{"formula": "YAlN2", "sg": "No. 156", "case": "-2% biaxial strain in the (0001) plane", "xc": "PBEsol", "computed band gap Eg [eV]": 1.73}
{"formula": "marcasite FeS2", "sg": "Pnnm", "case": "at 5 GPa", "xc": "LDA", "harmonic mean of the directional hole effective masses [m_0]": 0.679}
{"formula": "NaCl-type cesium fluoride", "case": "at 2 GPa", "xc": "PBEsol", "remark": "without LO-TO splitting", "highest phonon wavenumber at q = 0 (without LO–TO splitting) [cm-1]": 143, "lab value": "CsF (Fm-3m): highest zone-centre phonon = 127 cm⁻¹ (film, far-infrared transmission)"}
{"formula": "YPbS2", "sg": "No. 123", "xc": "PET-OMAD-S (machine-learned potential)", "polycrystalline shear modulus in the Voigt-Reuss-Hill approximation [GPa]": 24.17, "VRH-averaged elastic modulus E [GPa]": 65.48, "highest Γ-point phonon frequency of the simulation cell [cm-1]": 217.6, "formation energy referenced to the Fm-3m phases of YS and PbS [meV atom⁻¹]": 113.7, "νH": 0.354}